DFT results

| Crystal | Symmetry | Case | Method | Remark | Result | experiment |
|---|---|---|---|---|---|---|
| Ba2ZrTiO6 | Fm-3m | neutral Zr-on-Ba antisite, 30-atom cell | r²SCAN50 | doubtful | calculated widest gap near the Fermi level 5.125 eV; calculated gap between filled and empty levels 5.125 eV | undoped Ba2ZrTiO6 (alloy, Pm-3m): band gap 3.3 eV (diffuse reflectance) |
| AgAlO2 | Pna21 | Ru substituting for Ag, 1 in 8 | RS-DDH | doubtful: the moment doesn't fit the electron count, so bands are partly filled on this k-mesh | calculated widest gap near the Fermi level 0.621 eV; calculated gap between filled and empty levels 0.000 eV; net spin moment of the cell 3.25 μB; largest spin moment on one atom 2.440 μB | undoped AgAlO2 (orthorhombic β, Pna21): band gap 2.95 eV |
| ordered Zr0.5Ti0.5I2 | - | vanadium-for-zirconium substitution in a sheet, substitution level 1/6 | HISS | - | calculated widest gap near the Fermi level 1.207 eV; calculated gap between filled and empty levels 1.207 eV; net spin moment of the cell 3 μB; largest spin moment on one atom 2.700 μB | - |
| Cd2Pb5Se2Te5 | #8 | phosphorus-for-tellurium substitution (PTe) (site 2 of 5), substitution level 1/15 | HSE | - | calculated widest gap near the Fermi level 0.537 eV; calculated gap between filled and empty levels 0.000 eV | - |
| chalcopyrite copper aluminium diselenide | - | carbon-for-selenium substitution (CSe), 5% C doping | HSE | - | calculated widest gap near the Fermi level 1.896 eV; calculated gap between filled and empty levels 0.396 eV | undoped CuAlSe2 (chalcopyrite, I-42d): band gap 2.67 eV |
| ordered BeSe0.5Te0.5 | #115 | neutral beryllium self-interstitial (Be_i), calculated in a cell of 32 atoms | HSE | - | calculated widest gap near the Fermi level 1.567 eV; calculated gap between filled and empty levels 0.175 eV; net spin moment of the cell 0.000 μB; largest spin moment on one atom 0.000 μB | - |
| MgZn2O3 | I4/mmm | - | DFT-LDA | - | calculated widest gap near the Fermi level 1.455 eV; calculated gap between filled and empty levels 1.455 eV | MgZn2O3 (alloy, P63mc): band gap 3.99 eV (film, optical transmission) |
| NbCl2I2 | #71 | neutral iodine vacancy (VI) (site 2 of 2), calculated in a cell of 40 atoms | HSE06+D3(BJ) | - | calculated widest gap near the Fermi level 1.429 eV; net spin moment of the cell 1 μB; largest spin moment on one atom 0.170 μB | - |